Task: estimate the r2SCAN result for tetragonal U₂Co₂Al (space group P4/mbm).
Answer: bulk modulus K 109 GPa

Q: What does r2SCAN give for orthorhombic Li₂FeSiS₄ (space group Pmn2₁)?
A: The bulk modulus K is 47 GPa.

Task: estimate the r2SCAN result for hexagonal Ho₂RuIr₃ (space group P6₃/mmc).
Answer: bulk modulus K 212 GPa

Task: estimate the r2SCAN+U+rVV10 result for tetragonal Ba₂FeO₃Br (space group P4/nmm).
Answer: bulk modulus K 59 GPa

Q: What does r2SCAN+rVV10 give for TlInS₂-III?
A: The bulk modulus K is 57 GPa.

Task: estimate the r2SCAN+U result for triclinic Sr₂Ni(SeO₃)₃ (space group P1̄).
Answer: bulk modulus K 49 GPa

Task: estimate the r2SCAN result for trigonal Ba₃Lu₂MoO₉ (space group P3̄m1).
Answer: bulk modulus K 136 GPa

Q: What does r2SCAN give for tetragonal Ag₃Hg₂In₃Te₈ (space group P4̄)?
A: The bulk modulus K is 41 GPa.

Task: estimate the r2SCAN result for monoclinic Ca₇Ge₃N₂ (space group C2/m).
Answer: bulk modulus K 52 GPa

Task: estimate the r2SCAN result for tetragonal Hf₄PdAg (space group P4/mmm).
Answer: bulk modulus K 131 GPa

Q: What does r2SCAN+U+rVV10 give for monoclinic PbCu₂O₂ (space group C2/c)?
A: The bulk modulus K is 63 GPa.

Task: estimate the r2SCAN result for orthorhombic LaBiAl₂O₆ (space group Imm2).
Answer: bulk modulus K 166 GPa

Measurements on FeF3 (R-3c) find a bulk modulus of 12 GPa (powder, high-pressure energy-dispersive X-ray diffraction).
Q: What does r2SCAN+rVV10 give for rhombohedral FeF₃?
A: The bulk modulus K is 32 GPa.

Task: estimate the PBEsol result for tetragonal Sc₄CSb₂ (space group I4/mmm).
Answer: bulk modulus K 86 GPa

Task: estimate the r2SCAN result for hexagonal Mg₃Pd (space group P6₃/mmc).
Answer: bulk modulus K 64 GPa

Q: What does r2SCAN give for Nb2Rh5 (space group Cmmm)?
A: The bulk modulus K is 264 GPa.

Task: estimate the r2SCAN+rVV10 result for triclinic As₁₆S₁₇ (space group P1).
Answer: bulk modulus K 11 GPa

Q: What does r2SCAN+rVV10 give for orthorhombic Cd₃Te₂S (space group Imm2)?
A: The bulk modulus K is 48 GPa.

Task: estimate the r2SCAN+rVV10 result for monoclinic Li₂SiSe₃ (space group Cc).
Answer: bulk modulus K 33 GPa

Q: What does r2SCAN give for monoclinic InAlTe₃ (space group Cc)?
A: The bulk modulus K is 23 GPa.

Task: estimate the LDA result for tetragonal GaSn₂Bi (space group I4̄2d).
Answer: bulk modulus K 44 GPa

Task: estimate the r2SCAN result for orthorhombic Ho₃Cu₆Sn₅ (space group Immm).
Answer: bulk modulus K 96 GPa

Measurements on CdSnO3 (phase not stated) find a bulk modulus of 185 GPa.
Q: What does r2SCAN give for ilmenite CdSnO3 (space group R-3)?
A: The bulk modulus K is 152 GPa.

Task: estimate the r2SCAN+U result for hexagonal Ba₂CrVO₆ (space group P6₃/mmc).
Answer: bulk modulus K 146 GPa